Calculated properties

- CrB-type yttrium monosilicide: MACE-MPA-0 (machine-learned potential) cell volume per atom 21.7 Å^3/atom
- tetragonal AgBr<sub>4</sub>CuRb (P4<sub>2</sub>/mmc): MACE-MPA-0 (machine-learned potential) cell volume per atom 36.2 Å^3/atom
- monoclinic ordered K<sub>0.5</sub>Li<sub>0.5</sub>Ta<sub>0.5</sub>Nb<sub>0.5</sub>O<sub>3</sub> (C2): PBE cell volume per atom 14.3 Å^3/atom
- rock salt caesium iodide: LAK cell volume per atom 58.3 Å^3/atom; vs lab value: CsI (Pm-3m): volume 47.62 Å³/atom (diffraction)
- hexagonal ordered VW<sub>0.5</sub>Mo<sub>0.5</sub>S<sub>4</sub> (P-6m2), (0001) in-plane biaxial strain of -1.5%: LDA (remark: doubtful) cell volume per atom 15.9 Å^3/atom
- luzonite Ga3AlAs4 (P-43m), -1.2% biaxial strain in the (001) plane: r2SCAN cell volume per atom 22.6 Å^3/atom
- TaW3Ge2Si6 (Cm): PET-MAD-S 1.6 (machine-learned potential) cell volume per atom 14.0 Å^3/atom
- Sn6O (P-31m): GFN1-xTB (tight binding) cell volume per atom 18.1 Å^3/atom
- orthorhombic LiMg<sub>14</sub>Ti (Amm2): SevenNet-0 (machine-learned potential) cell volume per atom 22.2 Å^3/atom
- zinc blende aluminium nitride, (111) in-plane biaxial strain of +1.5%: PBEsol cell volume per atom 10.7 Å^3/atom; vs lab value: unstrained AlN (P63mc): volume 10.43 Å³/atom (diffraction)
- trigonal ordered GaTe<sub>0.5</sub>Se<sub>0.25</sub>S<sub>0.25</sub> (P3m1): SevenNet-l3i5+D3(BJ) (machine-learned potential) cell volume per atom 27.0 Å^3/atom
- LiCdH2 (P4/mmm): LAK cell volume per atom 13.0 Å^3/atom
- monoclinic AlB<sub>5</sub>N<sub>4</sub>P<sub>2</sub> (Cm): LDA cell volume per atom 10.9 Å^3/atom
- CoFe2Ni (P4/mmm): PBE cell volume per atom 11.3 Å^3/atom
- In3PAs2 (C2221): PBEsol cell volume per atom 27.1 Å^3/atom
- trigonal ordered Sc<sub>0.5</sub>Ga<sub>0.5</sub>N (P-3m1): MACE-MPA-0 (machine-learned potential) cell volume per atom 10.6 Å^3/atom
- rock salt indium mononitride, pressure: 3 GPa: TPSS cell volume per atom 12.7 Å^3/atom; vs lab value: InN (P63mc) at ambient pressure: volume 15.39 Å³/atom (diffraction)
- SiSn (P63mc): PW91 cell volume per atom 28.3 Å^3/atom
- calcite-type VBO3 (R-3c): PET-OMat-S (machine-learned potential) cell volume per atom 9.4 Å^3/atom; vs lab value: volume 8.64 Å³/atom (diffraction)
- monoclinic IrPtSi<sub>2</sub> (P2<sub>1</sub>/m), (010) in-plane biaxial strain of -1%: PBE cell volume per atom 14.8 Å^3/atom
- tetragonal perovskite barium metatitanate: PBE cell volume per atom 13.4 Å^3/atom; vs lab value: volume 12.85 Å³/atom (diffraction)
- Al2NBr (R3m), at 1 GPa: PBE cell volume per atom 18.9 Å^3/atom
- monoclinic ordered In<sub>0.5</sub>Ga<sub>1.5</sub>O<sub>3</sub> (Cm), (100) in-plane biaxial strain of -1.6%: GFN1-xTB (tight binding) cell volume per atom 12.3 Å^3/atom
- tetragonal C<sub>5</sub>HfSi<sub>4</sub> (I-4): GFN1-xTB (tight binding) cell volume per atom 12.1 Å^3/atom
- monoclinic ordered Na<sub>0.5</sub>Li<sub>0.5</sub>BO<sub>2</sub> (C2): MACE-MPA-0 (machine-learned potential) cell volume per atom 8.2 Å^3/atom
- 4H-SiC (P63mc), -0.5% biaxial strain in the (10-10) plane: PBE+D3(BJ) cell volume per atom 10.4 Å^3/atom; vs lab value: unstrained SiC (24-layer polytype, R3m): volume 10.37 Å³/atom (diffraction)
- tetragonal AgAlCoTi (P4mm), (001) in-plane biaxial strain of -3.6%: PBE cell volume per atom 14.3 Å^3/atom
- Ge3SiO8 (Cmmm), +1% biaxial strain in the (100) plane: PET-OMat-S (machine-learned potential) cell volume per atom 9.5 Å^3/atom
- RuCoNiSi6 (P3m1), at 4.5 GPa: PBE cell volume per atom 13.4 Å^3/atom
- monoclinic BiGe<sub>2</sub>SbTe<sub>5</sub> (Cm), (010) in-plane biaxial strain of +2%: CHGNet 0.3.0 (machine-learned potential) cell volume per atom 32.9 Å^3/atom
- WN (F-43m): PBE cell volume per atom 12.8 Å^3/atom; vs lab value: WN (P-6m2): volume 10.23 Å³/atom (diffraction)
- Cu2CdSiO4 (P-3m1): PBE cell volume per atom 12.4 Å^3/atom